Computed values

Formula  Space group  Case  Theory  Remark  Result  measured
rhombohedral InGaZnO4  R3m, no. 160  (0001)-plane biaxial strain: +2.4%  PET-OMat-S (machine-learned potential)  -  E_strain 9.783 meV per atom; average in-plane stress (tensile positive) 5.107 GPa  -
cubic LaOF  F-43m, no. 216  -  DFT-PBE  -  V/N 16.2 A^3/atom  LaOF (R-3m): volume = 15.96 Å³/atom (diffraction)
tetragonal MnFeNi  I4mm, no. 107  +2.25% [001] uniaxial strain, lateral dimensions fixed  DFT-PBE  not the ground state  electronic density of states near the Fermi level (within about 0.2 eV) 1.383 states/eV per atom; mean Fermi speed 2.231 10⁵ m/s; spin polarization ratio near the Fermi energy 49.62 %; largest local spin magnetic moment μ_spin 2.318 μB; E_strain 5.219 meV per atom; uniaxial stress (tension positive) 6.534 GPa  -
monoclinic SnSiO4  Cc, no. 9  -1.5% uniaxial deformation along [100]  DFT-PBE  doubtful  hole effective mass (harmonic mean over directions) 5.715 m0  -